Volume, by material and method

CaPtAl (Pnma): calculated: GGA-PBEsol 19.54 Å³/atom; r²SCAN 19.9 Å³/atom; GGA-PBE 20.27 Å³/atom; PET-OMat-S (machine-learned potential) 20.32 Å³/atom | measured: 19.82 Å³/atom (293 K, diffraction)
C7H7NO2 (P21): calculated: r2SCAN+rVV10 8.72 Å³/atom | measured: 9.82 Å³/atom (150 K, diffraction)
C24H18N4 (P-1): calculated: r2SCAN+rVV10 9.41 Å³/atom | measured: 10.12 Å³/atom (293 K, diffraction)
K3SmAs2S8 (C2/c): calculated: r²SCAN 28.14 Å³/atom; GGA-PBE 29.57 Å³/atom; PBE0 29.05 Å³/atom; MS2 28.31 Å³/atom; LDA 25.31 Å³/atom; revPBE+D3 26.42 Å³/atom; r2SCAN-L 27.84 Å³/atom; GGA-PBEsol 27.37 Å³/atom | measured: 27.49 Å³/atom (220 K, diffraction)